{"compound": "tetragonal HfNi2Si2", "space_group": "I4/mmm", "system": "ε_[001] = +2%, uniaxial", "method": "revTPSS", "DOS within ~0.2 eV of EF [states/eV per atom]": 0.578, "E(ε) − E(0) [meV atom⁻¹]": 2.696, "stress along the uniaxial loading direction (positive for tension) [GPa]": 3.545}
{"compound": "orthorhombic GeSi3C3Sn", "space_group": "Amm2", "method": "HSE06", "DOS within ~0.2 eV of EF [states/eV per atom]": 0.057}
{"compound": "BeO", "space_group": "P42/mnm", "experiment": "BeO (wurtzite, P63mc): band gap 10.6 eV", "method": "DD-RSH-CAM", "computed smallest valence-to-conduction band gap at the same k-point [eV]": 11.36}
{"compound": "tetragonal B5N4P", "space_group": "I-4", "method": "PBEsol", "remark": "without LO-TO splitting", "highest Γ-point phonon frequency [cm⁻¹]": 1053}
{"compound": "monoclinic VSeCl", "space_group": "C2/m", "system": "same cell size and shape as VSCl", "method": "PBEsol", "DOS within ~0.2 eV of EF [states/eV per atom]": 0.566, "spin polarisation of the electronic states near the Fermi level [%]": -15.06, "maximum site-projected spin moment [μ_B]": 0.381}
{"compound": "hexagonal CoB", "space_group": "P63/mmc", "method": "LDA", "DOS within ~0.2 eV of EF [states/eV per atom]": 0.187, "mean Fermi speed [10⁵ m/s]": 5.535}
{"compound": "trigonal SrMgIn2Zn2", "space_group": "P-3m1", "system": "same cell size and shape as SrMgAg2Zn2", "method": "r2SCAN", "computed band-gap energy [eV]": 0.0}
{"compound": "rhombohedral Si5C3", "space_group": "R3m", "method": "rev-vdW-DF2", "remark": "doubtful: it includes the strain energy of another functional's geometry", "formation energy from the elements [eV/atom]": 0.2}
{"compound": "rhombohedral Ge2Si2C", "space_group": "R3m", "system": "(0001)-plane biaxial strain: -1.2%", "method": "r2SCAN", "strain component in the direction normal to (0001) [%]": 0.512}
{"compound": "trigonal MgZn3Se2Te2", "space_group": "P3m1", "system": "(0001)-plane biaxial strain: -2.4%", "method": "HSE06", "computed band-gap energy [eV]": 1.6}
{"compound": "chalcopyrite CuInS2", "experiment": "thermal conductivity 0.037 W/(cm K) (chalcopyrite)", "method": "r2SCAN", "isotropic average of the lattice thermal conductivity tensor at 300 K [W m-1 K-1]": 8.907, "in-plane (⊥ c) lattice thermal conductivity at 300 K [W m-1 K-1]": 8.607, "phonon thermal conductivity along the c-axis at 300 K [W m-1 K-1]": 9.507, "orientation-averaged phonon thermal conductivity at 300 K for isotopically pure material [W m-1 K-1]": 8.941}
{"compound": "tetragonal InScB2N4", "space_group": "I-42m", "method": "DD-RSH-CAM", "computed smallest valence-to-conduction band gap at the same k-point [eV]": 3.824}